Simulation summary

Within r2SCAN meta-GGA, NbTaC2 (space group P-6m2, no. 187) (under 5 GPa) is found to have an a-axis lattice constant of 3.088 Å, a cell length c of 5.329 Å, a theoretical density of 11.24 g/cm3, a mean NN distance of 2.224 Å, a minimum distance from Nb to its nearest neighbors of 2.229 Å and a maximum distance from Nb to its first-shell neighbors of 2.229 Å.
Experiment gives unstrained Mg3P2O8 (farringtonite, P21/c) a density of 2.76 g/cm³ (calculated from X-ray cell). Mg3P2O8 (space group Cmce, no. 64) (biaxial ε∥ = -1%, (001) plane) was studied in r2SCAN meta-GGA, where its a-axis lattice constant equals 5.825 Å, its lattice constant b equals 10.79 Å, its cell length c equals 7.968 Å, its theoretical density equals 3.485 g/cm3, its mean NN distance equals 1.648 Å and its minimum distance from P to its nearest neighbors equals 1.532 Å.
Within r2SCAN+D3(BJ), NbSn2TiSe8 (space group P3m1, no. 156) (biaxial ε∥ = -2%, (0001) plane) is found to have an a-axis lattice constant of 3.609 Å, a cell length c of 24.98 Å, a theoretical density of 5.953 g/cm3, a mean NN distance of 2.623 Å, a minimum distance from Se to its nearest neighbors of 2.561 Å and a maximum distance from Se to its first-shell neighbors of 2.655 Å.
Within r2SCAN meta-GGA, NbPd2 (space group Immm) (at 9 GPa) is found to have an a-axis lattice constant of 2.786 Å, a lattice constant b of 3.888 Å, a cell length c of 8.298 Å, a theoretical density of 11.30 g/cm3, a mean NN distance of 2.763 Å and a minimum distance from Nb to its nearest neighbors of 2.763 Å.
In the lab, unstrained CrTiP (P-62m) shows a = 6.4, c = 3.29 Å (diffraction). Within r2SCAN meta-GGA, CrTiP (space group P-62m, no. 189) (biaxial ε∥ = +1.6%, (0001) plane) is found to have an a-axis lattice constant of 6.480 Å, a cell length c of 3.188 Å, a theoretical density of 5.622 g/cm3, a mean NN distance of 2.411 Å, a minimum distance from Cr to its nearest neighbors of 2.294 Å and a maximum distance from Cr to its first-shell neighbors of 2.857 Å.
Within rev-vdW-DF2, Ge2Sb2Se5 (space group P-3m1) is found to have an a-axis lattice constant of 4.009 Å, a cell length c of 32.70 Å, a theoretical density of 5.718 g/cm3, a mean NN distance of 2.775 Å, a minimum distance from Ge to its nearest neighbors of 2.647 Å and a maximum distance from Ge to its first-shell neighbors of 2.828 Å.
Within HSE06 hybrid DFT, ZnMg2BN3 (space group P63/mmc, no. 194) is found to have an a-axis lattice constant of 3.453 Å, a cell length c of 16.46 Å, a theoretical density of 3.259 g/cm3, a mean NN distance of 1.739 Å, a minimum distance from Mg to its nearest neighbors of 2.092 Å and a maximum distance from Mg to its first-shell neighbors of 2.109 Å.
Within r2SCAN meta-GGA, Zn4Sr3Si2 (space group C2/m, no. 12) (under 6 GPa) is found to have an a-axis lattice constant of 11.14 Å, a lattice constant b of 4.237 Å, a cell length c of 8.532 Å, a theoretical density of 4.927 g/cm3, a mean NN distance of 2.689 Å and a minimum distance from Si to its nearest neighbors of 2.431 Å.